DFT results

LuCrOS2 (C2/m) by r²SCAN shifted to the HSE06 gap -> zero-frequency electronic refractive index 2.81, optical dielectric constant 7.89, index of refraction at 589 nm 3.18, birefringence in the long-wavelength limit 0.290, birefringence value (Δn) at λ = 589 nm 0.499, photon energy hν at the 1 per micron onset of direct absorption 2.25 eV
MgAuF6 (C2/c) by r²SCAN shifted to the HSE06 gap -> zero-frequency electronic refractive index 1.78, optical dielectric constant 3.16, index of refraction at 589 nm 1.87, birefringence in the long-wavelength limit 0.076, birefringence value (Δn) at λ = 589 nm 0.147, photon energy hν at the 1 per micron onset of direct absorption 2.55 eV
Y2MnO2Se2 (P-4m2) by r²SCAN shifted to the HSE06 gap -> zero-frequency electronic refractive index 2.37, optical dielectric constant 5.64, index of refraction at 589 nm 2.51, birefringence in the long-wavelength limit 0.092, birefringence value (Δn) at λ = 589 nm 0.126, V_d 13
SrMoAsO6 (P312) by r²SCAN+U shifted to the HSE06 gap -> zero-frequency electronic refractive index 2.06, optical dielectric constant 4.25, index of refraction at 589 nm 2.18, birefringence in the long-wavelength limit 0.156, birefringence value (Δn) at λ = 589 nm 0.262, photon energy hν at the 1 per micron onset of direct absorption 2.38 eV
SrPdGeO5 (C2/c) by r²SCAN shifted to the HSE06 gap -> zero-frequency electronic refractive index 2.44, optical dielectric constant 5.93, index of refraction at 589 nm 2.64, birefringence in the long-wavelength limit 0.077, birefringence value (Δn) at λ = 589 nm 0.263, photon energy hν at the 1 per micron onset of direct absorption 1.72 eV
AgMoAsO6 (P-31c) by r²SCAN shifted to the HSE06 gap -> zero-frequency electronic refractive index 2.50, optical dielectric constant 6.27, index of refraction at 589 nm 2.74, birefringence in the long-wavelength limit 0.175, birefringence value (Δn) at λ = 589 nm 0.116, photon energy hν at the 1 per micron onset of direct absorption 1.29 eV
FePtCl6·6H2O (P-1) by r²SCAN+U+rVV10 shifted to the HSE06 gap -> zero-frequency electronic refractive index 1.85, optical dielectric constant 3.41, index of refraction at 589 nm 1.90, birefringence in the long-wavelength limit 0.014, birefringence value (Δn) at λ = 589 nm 0.014, photon energy hν at the 1 per micron onset of direct absorption 1.58 eV
Ca3Al2Ge3O12 garnet by r²SCAN shifted to the HSE06 gap -> zero-frequency electronic refractive index 1.77, optical dielectric constant 3.15, index of refraction at 589 nm 1.79, V_d 58, photon energy hν at the 1 per micron onset of direct absorption 5.76 eV, calculated absorption onset energy minus bandgap 0.08 eV [measured: refractive index 1.796 (at 589 nm)]
HoErY2N4 (P2/m) by r²SCAN shifted to the HSE06 gap -> zero-frequency electronic refractive index 2.95, optical dielectric constant 8.71, index of refraction at 589 nm 3.00, birefringence in the long-wavelength limit 0.000, birefringence value (Δn) at λ = 589 nm 0.002, photon energy hν at the 1 per micron onset of direct absorption 1.39 eV
Tl3Ca2UTe6 (C2/m) by r²SCAN+rVV10 shifted to the HSE06 gap -> zero-frequency electronic refractive index 3.20, optical dielectric constant 10.2, index of refraction at 589 nm 3.01, birefringence in the long-wavelength limit 0.196, birefringence value (Δn) at λ = 589 nm 0.533, photon energy hν at the 1 per micron onset of direct absorption 1.00 eV
Th(SO4)(TeO3) (P21/c) by r²SCAN+rVV10 shifted to the HSE06 gap -> zero-frequency electronic refractive index 1.89, optical dielectric constant 3.58, index of refraction at 589 nm 1.92, birefringence in the long-wavelength limit 0.094, birefringence value (Δn) at λ = 589 nm 0.102, V_d 43
Ba3SrBi2S (Immm) by r²SCAN+rVV10 shifted to the HSE06 gap -> zero-frequency electronic refractive index 3.01, optical dielectric constant 9.08, index of refraction at 589 nm 3.65, birefringence in the long-wavelength limit 0.167, birefringence value (Δn) at λ = 589 nm 0.144, photon energy hν at the 1 per micron onset of direct absorption 1.20 eV
K3PdIn3O8 (R-3m) by r²SCAN shifted to the HSE06 gap -> zero-frequency electronic refractive index 1.97, optical dielectric constant 3.88, index of refraction at 589 nm 2.04, birefringence in the long-wavelength limit 0.164, birefringence value (Δn) at λ = 589 nm 0.195, V_d 19
AlPO4 (Cmcm) by r²SCAN shifted to the HSE06 gap -> zero-frequency electronic refractive index 1.66, optical dielectric constant 2.75, index of refraction at 589 nm 1.67, birefringence in the long-wavelength limit 0.025, birefringence value (Δn) at λ = 589 nm 0.025, V_d 96 [measured: AlPO4 (P3221): electronic permittivity 2.32 (in the basal plane, optical value quoted from Weber's handbook); AlPO4 (berlinite): refractive index 1.529 (at 589 nm, single tabulated index)]
K3EuV2O8 (P21/m) by r²SCAN shifted to the HSE06 gap -> zero-frequency electronic refractive index 1.80, optical dielectric constant 3.25, index of refraction at 589 nm 1.84, birefringence in the long-wavelength limit 0.023, birefringence value (Δn) at λ = 589 nm 0.033, V_d 30
Ag2BeGeSe4 (I-4) by r²SCAN shifted to the HSE06 gap -> zero-frequency electronic refractive index 2.74, optical dielectric constant 7.52, index of refraction at 589 nm 3.21, birefringence in the long-wavelength limit 0.042, birefringence value (Δn) at λ = 589 nm 0.100, photon energy hν at the 1 per micron onset of direct absorption 1.83 eV
CH3O4PZn (R-3) by r²SCAN+rVV10 shifted to the HSE06 gap -> zero-frequency electronic refractive index 1.66, optical dielectric constant 2.75, index of refraction at 589 nm 1.67, birefringence in the long-wavelength limit 0.019, birefringence value (Δn) at λ = 589 nm 0.020, V_d 71
Tm2(C2O4)3·6H2O (P-1) by r²SCAN+rVV10 shifted to the HSE06 gap -> zero-frequency electronic refractive index 1.61, optical dielectric constant 2.60, index of refraction at 589 nm 1.63, birefringence in the long-wavelength limit 0.148, birefringence value (Δn) at λ = 589 nm 0.156, V_d 54
CuPdF4 (P21/c) by r²SCAN shifted to the HSE06 gap -> zero-frequency electronic refractive index 1.85, optical dielectric constant 3.43, index of refraction at 589 nm 1.97, birefringence in the long-wavelength limit 0.205, birefringence value (Δn) at λ = 589 nm 0.220, V_d 6.1
MnTi3Sb2(PO4)6 (P1) by r²SCAN+U shifted to the HSE06 gap -> zero-frequency electronic refractive index 1.85, optical dielectric constant 3.41, index of refraction at 589 nm 1.80, birefringence in the long-wavelength limit 0.144, birefringence value (Δn) at λ = 589 nm 0.119, photon energy hν at the 1 per micron onset of direct absorption 1.44 eV
Sr2VS4 (Pnn2) by r²SCAN+rVV10 shifted to the HSE06 gap -> zero-frequency electronic refractive index 2.42, optical dielectric constant 5.86, index of refraction at 589 nm 1.57, birefringence in the long-wavelength limit 0.110, birefringence value (Δn) at λ = 589 nm 0.279, photon energy hν at the 1 per micron onset of direct absorption 1.77 eV
CsRb2Ga9 (I-4m2) by r²SCAN shifted to the HSE06 gap -> zero-frequency electronic refractive index 5.02, optical dielectric constant 25.3, index of refraction at 589 nm 4.76, birefringence in the long-wavelength limit 0.518, birefringence value (Δn) at λ = 589 nm 1.458, photon energy hν at the 1 per micron onset of direct absorption 0.73 eV
RbTlSe2 (I4/mcm) by r²SCAN+rVV10 shifted to the HSE06 gap -> zero-frequency electronic refractive index 2.60, optical dielectric constant 6.75, index of refraction at 589 nm 3.10, birefringence in the long-wavelength limit 0.308, birefringence value (Δn) at λ = 589 nm 0.263, photon energy hν at the 1 per micron onset of direct absorption 2.02 eV
Sr2GeO4 (P21/c) by r²SCAN shifted to the HSE06 gap -> zero-frequency electronic refractive index 1.77, optical dielectric constant 3.12, index of refraction at 589 nm 1.79, birefringence in the long-wavelength limit 0.027, birefringence value (Δn) at λ = 589 nm 0.028, V_d 51
Fe6OF11 (Amm2) by r²SCAN+U shifted to the HSE06 gap -> zero-frequency electronic refractive index 1.65, optical dielectric constant 2.73, index of refraction at 589 nm 1.71, birefringence in the long-wavelength limit 0.099, birefringence value (Δn) at λ = 589 nm 0.147, photon energy hν at the 1 per micron onset of direct absorption 2.75 eV
MgCdTe2 (Amm2) by r²SCAN+rVV10 shifted to the HSE06 gap -> zero-frequency electronic refractive index 2.48, optical dielectric constant 6.16, index of refraction at 589 nm 2.72, birefringence in the long-wavelength limit 0.033, birefringence value (Δn) at λ = 589 nm 0.038, photon energy hν at the 1 per micron onset of direct absorption 2.36 eV
Na2CeN2 (P-3m1) by r²SCAN+rVV10 shifted to the HSE06 gap -> zero-frequency electronic refractive index 2.52, optical dielectric constant 6.34, index of refraction at 589 nm 2.77, birefringence in the long-wavelength limit 0.272, birefringence value (Δn) at λ = 589 nm 0.381, V_d 6.3
Li2PbNpBr8 (P-1) by r²SCAN+rVV10 shifted to the HSE06 gap -> zero-frequency electronic refractive index 1.96, optical dielectric constant 3.84, index of refraction at 589 nm 2.04, birefringence in the long-wavelength limit 0.096, birefringence value (Δn) at λ = 589 nm 0.124, photon energy hν at the 1 per micron onset of direct absorption 2.53 eV
NpTeO6 (R-3) by r²SCAN shifted to the HSE06 gap -> zero-frequency electronic refractive index 2.18, optical dielectric constant 4.75, index of refraction at 589 nm 2.28, birefringence in the long-wavelength limit 0.008, birefringence value (Δn) at λ = 589 nm 0.006, V_d 16
RbMg3CdSb3 (Pmm2) by r²SCAN+rVV10 shifted to the HSE06 gap -> zero-frequency electronic refractive index 3.07, optical dielectric constant 9.44, index of refraction at 589 nm 3.88, birefringence in the long-wavelength limit 0.087, birefringence value (Δn) at λ = 589 nm 0.471, photon energy hν at the 1 per micron onset of direct absorption 1.57 eV
LiCaPO4 (P31c) by r²SCAN shifted to the HSE06 gap -> zero-frequency electronic refractive index 1.62, optical dielectric constant 2.63, index of refraction at 589 nm 1.64, birefringence in the long-wavelength limit 0.001, birefringence value (Δn) at λ = 589 nm 0.001, V_d 75
Cs4CdSb2 (R-3m) by r²SCAN+rVV10 shifted to the HSE06 gap -> zero-frequency electronic refractive index 2.36, optical dielectric constant 5.59, index of refraction at 589 nm 3.13, birefringence in the long-wavelength limit 0.490, birefringence value (Δn) at λ = 589 nm 1.171, photon energy hν at the 1 per micron onset of direct absorption 1.98 eV